Calculated properties

revPBE+D3 run on In2Ag2GeSe6 (Cc) finished: heat of formation = -0.3 eV/atom
PET-MAD (a learned potential that was trained on r2SCAN), at its own relaxed structure and not DFT's run on α-Ta2C (P-3m1) finished: average volume per atom = 14 Å3/atom; vs experiment: volume = 13.77 Å³/atom (293 K, diffraction)
DFT-r2SCAN run on orthorhombic neodymium gallate finished: average volume per atom = 12 Å3/atom; vs experiment: volume = 11.44 Å³/atom (diffraction)
DFT-PBE run on NiAs-type SnPt (P63/mmc) finished: heat of formation = -0.6 eV/atom; vs experiment: formation enthalpy = -117.2 kJ/mol (298 K, direct calorimetry)
B3LYP run on wurtz-stannite CdCu2SiS4, on the r2SCAN structure finished: calculated Eg = 2.6 eV; vs experiment: optical gap = 2.52 eV (at an unstated temperature, by diffuse reflectance spectroscopy)
LAK run on cesium hexafluorohafnate (P-3m1) finished: average volume per atom = 19 Å3/atom; vs experiment: volume = 19.65 Å³/atom (diffraction)
B3LYP run on ilmenite iron(II) titanate finished: m_spin(Fe) = 3.36 μ_B; vs experiment: ordered moment = 4 μB (ilmenite, for Fe)
HSEsol run on indium antimonide-I finished: isotropic modulus of rigidity = 25.5 GPa, orientation-averaged Young's modulus = 65.1 GPa, ν_iso = 0.279, c11 = 71.4 GPa, c12 = 37.8 GPa, c13 = 37.8 GPa; vs experiment: shear modulus = 22.1 GPa (isotropic average of measured elastic constants), Young's modulus = 61.9 GPa (zincblende, isotropic polycrystal average), Poisson's ratio = 0.298 (isotropic average of measured elastic constants), C11 = 67.2 GPa (zincblende, 298 K), C12 = 36.7 GPa (single crystal, 298 K, adiabatic)
DFT-PBEsol run on zincospiroffite (Zn2Te3O8) finished: heat of formation = -1.2 eV/atom; vs experiment: formation enthalpy = -1722 kJ/mol (powder, 298.15 K, acid-solution calorimetry in 5 N HCl)
QSGW run on indium fluoride (R-3c), on the r2SCAN structure finished: calculated Eg = 10.7 eV; vs experiment: band gap = 8.2 eV
DFT-PBEsol run on cubic perovskite potassium manganese fluoride (Pm-3m) finished: c33 = 120 GPa, c44 = 23.2 GPa, c66 = 23.2 GPa; vs experiment: C44 = 25.6 GPa (perovskite, single crystal, 298 K, Brillouin light scattering)
DFT-r2SCAN run on CoLuC2 (Amm2) finished: heat of formation = -0.4 eV/atom
mBJ run on rock-salt lead telluride, on the r2SCAN+rVV10 structure finished: calculated Eg^dir = 1.15 eV; vs experiment: smallest direct gap = 0.32 eV (rocksalt, 300 K, direct)
HISS run on palladium(II) selenide (P42/mbc), on the r2SCAN structure finished: calculated Eg = 1.3 eV; vs experiment: PdSe (B34, P42/m): band gap = 0.2 eV (polycrystal, thermal gap, n-type)
revPBE+D3 run on hP12-WB2 (P63/mmc) finished: c33 = 721 GPa, c44 = 253 GPa, c66 = 241 GPa
RPBE run on ThBa3Se7 (Imm2) finished: calculated Eg^dir = 1.09 eV
rVV10 run on silver aluminum telluride (I-42d) finished: heat of formation = -0.3 eV/atom
optB88-vdW run on hexagonal diiron phosphide finished: heat of formation = -0.4 eV/atom; vs experiment: formation enthalpy = -39 kcal/mol, or -0.564 eV/atom (298 K)
MS2 run on AgTlSe2 (P-31m) finished: heat of formation = 0.1 eV/atom
RPBE run on diamond cubic Si (Fd-3m) (remark: without LO-TO splitting) finished: highest optical phonon frequency at Γ = 499 cm-1; vs experiment: highest zone-centre phonon = 520.2 cm⁻¹ (diamond, single crystal, 298 K, Raman scattering)
PBE+D3 run on rock-salt silver bromide finished: compression modulus = 47 GPa; vs experiment: bulk modulus = 40.6 GPa (rock salt, single crystal, from stiffness constants)
revPBE run on Fe4CaSb12 (Im-3) finished: net magnetic moment μ = 0.1 μB/atom
r2SCAN+D4 run on NaCrSi2O6 (C2/c) finished: heat of formation = -2.8 eV/atom
r2SCAN+D3 run on rock-salt RbI (Fm-3m) finished: ωTO(Γ) = 80.1 cm-1; vs experiment: zone-centre TO phonon = 74.32 cm⁻¹
optB86b-vdW run on rock-salt lanthanum monosulfide (Fm-3m) finished: heat of formation = -2.3 eV/atom; vs experiment: formation enthalpy = -456 kJ/mol (298 K)
r2SCANh run on rock-salt SmS (Fm-3m), 4f electrons in the valence finished: lattice parameter along the a axis = 5.914 angstrom; vs experiment: a = 5.97 Å
r2SCAN+D4 run on Pr2Te4O11 (C2/c) finished: heat of formation = -2.0 eV/atom
r2SCAN+D3 run on barite-type lead sulfate finished: heat of formation = -1.6 eV/atom; vs experiment: formation enthalpy = -219.9 kcal/mol (BaSO4 type, 298 K)
DFT-HSE06 run on EuK2GeSe5 (P21/c) finished: calculated Eg^dir = 1.89 eV; vs experiment: band gap = 1.84 eV (monoclinic)
r2SCANh run on SnGeS3 (P21/c) finished: average volume per atom = 27 Å3/atom; vs experiment: volume = 24.47 Å³/atom (diffraction)
B3LYP run on chromium hexacarbonyl (Pnma) (remark: it relaxed far from the starting structure) finished: average volume per atom = 31 Å3/atom; vs experiment: volume = 15.90 Å³/atom (diffraction)
revPBE run on cubic silver molybdate finished: average volume per atom = 16 Å3/atom; vs experiment: volume = 14.45 Å³/atom (298 K, diffraction)